First-principles data

spinel cadmium ferrite by HSEsol -> calculated band gap 3.3 eV [lab value: band gap = 2.3 eV]
Bi12GeO20 (I23) by revPBE -> electronic permittivity 5.99
gamma-germanium nitride (Fd-3m) by PBE+D3 -> isotropic shear modulus 164 GPa, isotropic Young's modulus 396 GPa, isotropic Poisson's ratio 0.206, elastic constant C11 366 GPa, elastic constant C12 154 GPa, elastic constant C13 154 GPa [lab value: shear modulus = 141 GPa (γ, spinel, nanoindentation)]
cubic Laves phase NdIr2 by optB86b-vdW -> formation energy -0.7 eV per atom [lab value: formation enthalpy = -202.8 kJ/mol (powder, direct synthesis calorimetry)]
orthoferrite TmFeO3 by HSE06 (remark: 4f levels left out) -> calculated band gap 3.7 eV
InBr (indium(I) bromide) (Cmcm) by HSE06 -> calculated least direct gap 2.01 eV [lab value: smallest direct gap = 2.33 eV (2 K, polarised reflection)]
ottemannite tin sesquisulfide by HSE06 -> calculated least direct gap 1.70 eV
spinel silver molybdate by B3LYP -> lattice constant a 9.506 Å [lab value: a = 9.313 Å (spinel type)]
wolframite-type magnesium tungstate by B3LYP -> calculated least direct gap 5.20 eV [lab value: band gap = 4.95 eV (77 K, excitation threshold of thermally stimulated luminescence)]
Ni3Sn-type lanthanum trialuminide (P6_3/mmc) by PBE -> formation energy -0.5 eV per atom [lab value: formation enthalpy = -176 kJ/mol, or -0.456 eV/atom (powder, direct calorimetry)]
low-temperature germanium disulfide (Fdd2) by r2SCAN-L -> lattice constant a 11.699 Å, lattice constant b 22.674 Å, lattice constant c 7.193 Å [lab value: a = 11.66, b = 22.34, c = 6.86 Å (diffraction, on the paper's own axes)]
Pb3Bi(PO4)3 (Cc), on the r2SCAN structure by G0W0 and the Bethe-Salpeter equation, for the lowest exciton, which may be dark or indirect -> calculated optical gap 5.38 eV
zinc-blende aluminum arsenide (F-43m) by r2SCANh -> Debye temperature 411 K [lab value: Debye temperature = 417 K (sphalerite)]
antiferroelectric orthorhombic lead hafnate by optB86b-vdW -> isotropic shear modulus 77.1 GPa, isotropic Young's modulus 195 GPa, isotropic Poisson's ratio 0.263, elastic constant C11 214 GPa, elastic constant C12 95.4 GPa, elastic constant C13 62.5 GPa
UO (Fm-3m) by r2SCAN+U (remark: in its own antiferromagnetic order) -> net magnetic moment 0.0 μB per atom
Sr(N3)2 (Fddd) by RPBE -> calculated band gap 3.7 eV
cubic barium zirconate by BEEF-vdW -> elastic constant C33 284 GPa, elastic constant C44 85.9 GPa, elastic constant C66 85.9 GPa
FeSi-type osmium monosilicide (P2_13) by HSEsol -> calculated band gap 1.1 eV [lab value: band gap = 0.34 eV (direct)]
ThO2 (thoria) (Fm-3m), on the r2SCAN structure by an optimally tuned hybrid with spin-orbit coupling -> calculated least direct gap 6.77 eV [lab value: band gap = 5.75 eV]
rock-salt BaO (Fm-3m), on the r2SCAN structure by r2SCAN with independent particles and HSE06's gap -> electronic permittivity 3.68 [lab value: electronic permittivity = 3.8 (rock-salt)]
KNbO3 (Pm-3m) by r2SCAN -> volume 13 Å³ per atom [lab value: KNbO3 (P4mm): volume = 12.98 Å³/atom (diffraction)]
wurtzite zinc oxide by HSEsol (remark: of the electrons alone, at long wavelengths) -> refractive index 1.94, birefringence 0.0150 [lab value: refractive index = 2.008 (wurtzite, one of two listed values), size of the birefringence = 0.016 (zincite, at 589 nm, uniaxial positive)]
cubic elpasolite Cs2KMnF6 by r2SCANh (remark: in the listed cell's axes, as a mean over any domains of the calculated I4/mmm structure) -> elastic constant C11 73.2 GPa, elastic constant C12 22.2 GPa, elastic constant C13 22.2 GPa, elastic constant C33 73.2 GPa, elastic constant C44 15.4 GPa, elastic constant C66 15.4 GPa
CrOCl (chromium(III) oxychloride) (Pmmn) by r2SCAN+D3 -> isotropic shear modulus 34.2 GPa, isotropic Young's modulus 83.0 GPa, isotropic Poisson's ratio 0.212, elastic constant C11 192 GPa, elastic constant C12 34.8 GPa, elastic constant C13 14.4 GPa